Calculated properties

Zn₁₆Si₈O₃₁Se (space group P1) by r2SCANh => calculated band gap in the presence of spin-orbit coupling 2.97 eV, density ρ 4.75 g/cm^3, energy above the convex hull of competing phases 65 meV atom⁻¹
Co₄Cd(121) (space group I4/m) by DFT-r2SCAN (remark: on (121), next to Co) => r2SCAN H₂O* dissociation barrier 0.65 eV, r2SCAN H₂O(g) dissociative chemisorption barrier 0.13 eV, H₂O dissociated-state energy with the fragments next to each other (r2SCAN meta-GGA) -0.98 eV, r²SCAN transition state energy for dissociative chemisorption of H₂O 0.125 eV
KTbPdO₃ (space group C2/m), v_O⁰ defect by DFT-r2SCAN (remark: 4f moments left out) => total magnetic moment difference (cell with one vacancy minus perfect cell) 0.00 μB
molybdenum disulphide (MoS₂) (space group P6₃/mmc), (0001)-oriented surface by HSE06, as a correction to r2SCAN+rVV10 => IP_HSE06 5.48 eV, HSE06 electron affinity 4.25 eV [observed: MoS2 (2H monolayer, P63/mmc): ionisation energy = 6.02 eV (monolayer, UPS); MoS2 (P63/mmc): electron affinity = 4 eV]
TeSO5 (space group P-1) by DFT-HSE06 => calculated E_g^dir 4.91 eV, calculated band gap in the presence of spin-orbit coupling 4.59 eV
TiV2C2 (space group R-3m) by DFT-r2SCAN => cell volume per atom 10.6 Å3/atom
Fe2As (space group P4/nmm) by DFT-r2SCAN => magnetic moment per atom 0.00 μB/atom
Ta₄MoFe (space group P4/mmm) by DFT-r2SCAN => cell volume per atom 16.4 Å3/atom
pyrite-type CdS₂ (space group Pa3̄) by the study of doping limits (r2SCAN, against HSE06's band edges) => n-type Fermi-level limit below E_C 1.18 eV, p-type Fermi-level pinning energy above the valence-band maximum -0.70 eV, min(n-type doping limit below CBM, p-type doping limit above VBM) -0.70 eV
BaAl₂Ge₂ (space group P3̄m1) by DFT-r2SCAN => calculated E_g 0.00 eV
CuZn2GaTe4 (space group I-42m), Tl on Zn's site by the study of a defect (r2SCAN, against HSE06's band edges) => energy of formation of the defect with the Fermi energy at the gap centre, in the growth limit that favours it 1.02 eV
Cd2OS (space group I-42d) by DFT-r2SCAN => shear elastic modulus 16 GPa, modulus of elasticity in tension 46 GPa
ThPd2Si2 (space group I4/mmm) by DFT-r2SCAN => density ρ 9.32 g/cm^3, energy above the convex hull of competing phases -78 meV atom⁻¹, cohesive energy (E_coh) 5.66 eV atom⁻¹, DOS at the Fermi level 0.42 per eV per atom
Sc₅TaC₄ (space group C2/m) by DFT-r2SCAN => bulk modulus K 132 GPa
InAsO3 (space group R3m) by r2SCAN+rVV10 => formation energy from the elements -1.55 eV atom⁻¹
Ca3Pt4Al7 (space group C2/m), (001) surface by RPBE => nitrogen adsorption energy calculated with the RPBE functional -1.19 eV